DFT results

formula, symmetry, case, theory, remark, result, experiment
YAu4Mg2, I4/mmm, -, DFT-PBEsol, -, reflectance at 589 nm 58.29 %; refractive index at 589 nm 2.796; extinction coefficient at 589 nm 3.522; refractive index at 193 nm 0.994; extinction coefficient at 193 nm 1.802, -
Rb2In2PbSn, "P4mm, no. 99", -, TM, doubtful, reflectance at 589 nm 44.36 %; extinction coefficient at 589 nm 2.238, -
HfV2WO10, P4, -, r2SCANh, -, reflectance at 589 nm 16.62 %; refractive index at 589 nm 2.377; extinction coefficient at 589 nm 0.000; refractive index at 193 nm 1.845; extinction coefficient at 193 nm 1.382, -
Zr2WSi2, "P4/mbm, no. 127", ε_biax = +0.8% in the (001) plane, TM, -, reflectance at 589 nm 51.95 %; refractive index at 589 nm 3.575; extinction coefficient at 589 nm 2.971; refractive index at 193 nm 2.331; extinction coefficient at 193 nm 2.455, -
Au4TeSe5, "I4/m, no. 87", fixed Ag4TeSe5 cell, BEEF-vdW, -, reflectance at 589 nm 67.81 %; refractive index at 589 nm 2.561; extinction coefficient at 589 nm 4.375; refractive index at 193 nm 0.905; extinction coefficient at 193 nm 1.136, -
TiNi3, Fm-3m, -, DFT-r2SCAN, -, reflectance at 589 nm 53.41 %; refractive index at 193 nm 0.640, -
HfAl12, "Fm-3m, no. 225", -, DFT-r2SCAN, -, reflectance at 589 nm 66.06 %; refractive index at 589 nm 3.579; extinction coefficient at 589 nm 4.606; refractive index at 193 nm 0.320; extinction coefficient at 193 nm 1.921, -
LiSc2CSn, "P4/mmm, no. 123", -, DFT-PBEsol, -, reflectance at 589 nm 42.43 %; refractive index at 589 nm 2.647; extinction coefficient at 589 nm 2.256; refractive index at 193 nm 1.393; extinction coefficient at 193 nm 1.521, -
ScPdNS, P4/mmm, on the lattice of ScNiNS, mBEEF, -, reflectance at 589 nm 59.80 %; refractive index at 589 nm 1.255; extinction coefficient at 589 nm 2.720; refractive index at 193 nm 2.013; extinction coefficient at 193 nm 1.274, -
hydrogen chloride, "Fm-3m, no. 225", external pressure of 1.5 GPa, r2SCAN+rVV10, -, reflectance at 589 nm 35.99 %; refractive index at 589 nm 3.665; extinction coefficient at 589 nm 1.069; refractive index at 193 nm 0.131; extinction coefficient at 193 nm 1.615, -
PtCu3, Pmm2, -, DFT-r2SCAN, -, reflectance at 589 nm 61.73 %; refractive index at 589 nm 2.488; extinction coefficient at 589 nm 3.720; extinction coefficient at 193 nm 1.679, -
Mn6Bi2P, "P-62m, no. 189", -, DFT-r2SCAN, -, reflectance at 589 nm 56.97 %; refractive index at 589 nm 2.454; extinction coefficient at 589 nm 3.298; refractive index at 193 nm 1.551; extinction coefficient at 193 nm 2.039, -
AuSbAs, "P2_13, no. 198", external pressure of 2 GPa, DFT-PBEsol, -, reflectance at 589 nm 61.65 %; refractive index at 589 nm 3.833; extinction coefficient at 589 nm 4.076; refractive index at 193 nm 1.107; extinction coefficient at 193 nm 2.062, -
Sn3InN, Pm-3m, -, DFT-r2SCAN, -, reflectance at 589 nm 77.22 %; refractive index at 589 nm 2.552; extinction coefficient at 589 nm 5.675; refractive index at 193 nm 0.567; extinction coefficient at 193 nm 2.031, -
LaZn2GeC, "Cmcm, no. 63", ε_biax = +0.8% in the (001) plane, DFT-r2SCAN, -, reflectance at 589 nm 44.14 %; refractive index at 589 nm 3.116; extinction coefficient at 589 nm 2.318; refractive index at 193 nm 1.250; extinction coefficient at 193 nm 2.048, -
ScSn2TaO6, "Fm-3m, no. 225", -, SCAN, -, reflectance at 589 nm 24.40 %; refractive index at 589 nm 2.952; extinction coefficient at 589 nm 0.012; refractive index at 193 nm 1.993; extinction coefficient at 193 nm 2.239, -
InAl2GaAs2Bi2, "Cm, no. 8", fixed InAl2GaAs2Sb2 cell, DFT-PBEsol, -, reflectance at 589 nm 44.36 %; refractive index at 589 nm 4.553; extinction coefficient at 589 nm 1.376; refractive index at 193 nm 0.891; extinction coefficient at 193 nm 2.337, -
Ru2PO5, I41/amd, -, DFT-PBEsol, doubtful, reflectance at 589 nm 36.11 %; refractive index at 589 nm 2.764, -
InGaAl8As4Bi6, Pm, on the lattice of InGaAl8As4Sb6, DFT-r2SCAN, -, reflectance at 589 nm 38.29 %; refractive index at 589 nm 4.125; extinction coefficient at 589 nm 0.687; refractive index at 193 nm 1.038; extinction coefficient at 193 nm 2.423, -
ScB3N4, "Amm2, no. 38", Ima2-type ordering, DFT-PBEsol, -, reflectance at 589 nm 23.15 %; refractive index at 589 nm 2.849; extinction coefficient at 589 nm 0.125; refractive index at 193 nm 2.502, -
SrCoCuGa2, "P4/mmm, no. 123", -, TM, -, reflectance at 589 nm 51.88 %; refractive index at 589 nm 4.335; extinction coefficient at 589 nm 2.752; refractive index at 193 nm 1.192; extinction coefficient at 193 nm 1.942, -
NbW2Al5, "P4/mmm, no. 123", -, TASK, -, reflectance at 589 nm 50.41 %; refractive index at 589 nm 4.016; extinction coefficient at 589 nm 2.689; refractive index at 193 nm 1.842; extinction coefficient at 193 nm 1.973, -
CrIrTe, "Cmcm, no. 63", -, DFT (LDA), -, reflectance at 589 nm 53.83 %; refractive index at 589 nm 4.815; extinction coefficient at 589 nm 2.810; refractive index at 193 nm 1.615; extinction coefficient at 193 nm 1.980, -
Mn4CoAl5, "P4/mmm, no. 123", ε_biax = +0.5% in the (001) plane, DFT-r2SCAN, -, reflectance at 589 nm 48.51 %; refractive index at 589 nm 2.636; extinction coefficient at 589 nm 2.694; refractive index at 193 nm 2.025; extinction coefficient at 193 nm 2.341, -
PdCu, "R-3m, no. 166", external pressure of 9 GPa, DFT-r2SCAN, -, reflectance at 589 nm 66.19 %; refractive index at 589 nm 2.154; extinction coefficient at 589 nm 3.942; refractive index at 193 nm 1.125; extinction coefficient at 193 nm 1.670, -
Hg5S4Te, "I-4, no. 82", -, DFT-PBEsol, -, reflectance at 589 nm 35.58 %; refractive index at 589 nm 3.390; extinction coefficient at 589 nm 1.333; refractive index at 193 nm 2.188; extinction coefficient at 193 nm 1.719, -
Hf2V3Os, "R-3m, no. 166", -, BEEF-vdW, -, reflectance at 589 nm 66.17 %; refractive index at 589 nm 3.342; extinction coefficient at 589 nm 4.546; refractive index at 193 nm 1.181; extinction coefficient at 193 nm 2.386, -
ReNiSn, "P-43m, no. 215", external pressure of 15 GPa, DFT-PBEsol, -, reflectance at 589 nm 55.45 %; refractive index at 589 nm 3.731; extinction coefficient at 589 nm 3.334; refractive index at 193 nm 1.539; extinction coefficient at 193 nm 2.562, -
Nb2RuCo3, R-3m, -, WC, -, reflectance at 589 nm 65.51 %; refractive index at 589 nm 2.943; extinction coefficient at 589 nm 4.312; refractive index at 193 nm 0.960; extinction coefficient at 193 nm 2.651, -
SrIrNiBiSb, "P4/nmm, no. 129", -, DFT-PBEsol, -, reflectance at 589 nm 43.63 %; refractive index at 589 nm 2.374; extinction coefficient at 589 nm 2.337; refractive index at 193 nm 1.680; extinction coefficient at 193 nm 2.197, -
AuCu3, "Pmm2, no. 25", -, DFT-PBEsol, -, reflectance at 589 nm 68.40 %; extinction coefficient at 589 nm 3.730; extinction coefficient at 193 nm 1.428, -
matlockite-type bismuth oxybromide, -, ε_biax = -3% in the (001) plane, G0W0+BSE, -, reflectance at 589 nm 19.93 %; refractive index at 589 nm 2.613, "BiOBr (layered BiOBr, P4/nmm): refractive index = 2.2 (nanostructure, at 1550 nm, in the basal plane, spectral ellipsometry)"